Computed values

In the lab, SiO2 (P42/mnm) shows an optical gap of 8.75 eV (single crystal, 290 K, optical absorption threshold).
Q: What does GLLB-SC give for SiO2 (space group P6222, #180)?
A: The theoretical Eg (direct) is 9.750 eV.

Q: What does rigid-ion Morse (force field) give for Sr2TiSnO6 (space group Fm-3m) (+3% uniaxial strain along [110])?
A: The average volume per atom is 12.9 Å3/atom.

Task: estimate the PET-OMAD-S (machine-learned potential) result for Ti3Nb3Al2C4 (space group P3m1).
Answer: elastic stiffness coefficient c44 131.1 GPa

Q: What does GGA-PBEsol give for Cr3CN2 (space group P-3m1, #164)?
A: The density is 6.523 g/cm^3, the nearest-neighbor distance averaged over all atoms is 2.013 angstrom, the unit-cell parameter a is 2.863 angstrom, the c-axis lattice parameter is 14.06 angstrom and the mean distance d_avg of the 6 nearest atoms from the Cr site is 2.026 angstrom.

Measurements on unstrained AgCl (Fm-3m) find a volume of 21.33 Å³/atom (diffraction).
Task: estimate the GFN1-xTB (tight binding) result for AgCl (space group F-43m, #216) (+2% axial strain in the [110] direction).
Answer: average volume per atom 27.7 Å3/atom

Q: What does GGA-PBEsol give for ordered W0.5Mo0.5 (space group Cmme, #67) (-1.6% biaxial strain parallel to (001)) (remark: without LO-TO splitting)?
A: The highest optical phonon frequency at Γ is 255 cm^-1.

Q: What does rVV10 give for FeVS2Se2 (space group P-6m2)?
A: The density is 4.903 g/cm^3, the nearest-neighbor distance averaged over all atoms is 2.410 angstrom, the unit-cell parameter a is 3.263 angstrom, the c-axis lattice parameter is 12.08 angstrom and the mean distance d_avg of the 6 nearest atoms from the V site is 2.391 angstrom.

Q: What does non-SCC DFTB (tight binding) give for 4H-SiC?
A: The frequency of the lowest Γ-point optical mode (negative values denote imaginary frequencies) is 202.7 cm^-1.

Task: estimate the Stillinger-Weber (force field) result for CdZnSSe (space group Pmm2, #25) (+1.5% biaxial strain parallel to (100)) (remark: without LO-TO splitting).
Answer: highest optical phonon frequency at Γ 425 cm^-1

Task: estimate the GGA-PBEsol result for MnCoPtNi (space group Pmmm, #47) (+1.5% biaxial strain parallel to (001)).
Answer: average volume per atom 12.1 Å3/atom

As measured, CoB (Pnma) has a volume of 7.86 Å³/atom (diffraction).
Q: What does LDA give for CoB (space group Pnma)?
A: The average volume per atom is 7.4 Å3/atom.

Task: estimate the GGA-PBE result for Ga4PBi2Sb (space group I-42m) (+4.5% uniaxial strain along [001]).
Answer: theoretical energy gap 0.00 eV

Task: estimate the GGA-PBEsol result for Pb4As2O (space group I4/mmm, #139).
Answer: frequency of the lowest Γ-point optical mode (negative values denote imaginary frequencies) -113.8 cm^-1

Q: What does GGA-PBE give for Ta2NbN3 (space group P-6m2, #187)?
A: The density of electronic states g(E) within roughly 0.2 eV on either side of the Fermi level is 0.053 states/eV per atom.

Q: What does PET-MAD-S 1.6 (machine-learned potential) give for an atomically thin sheet of ordered HfSe1.5S0.5?
A: The enthalpy of formation is -1.60 eV per atom.

In the lab, unstrained CuSe2O5 (monoclinic, C2/c) shows an ordered moment of 0.52 μB (single crystal, for Cu, 6 K, single-crystal neutron diffraction).
Task: estimate the r2SCAN+D3(BJ) result for CuSe2O5 (space group C2/c, #15) (+1.5% biaxial strain parallel to (010)) (remark: not the ground state; doubtful).
Answer: maximum atom-resolved spin moment 0.648 μ_B and strain energy 0.458 meV atom⁻¹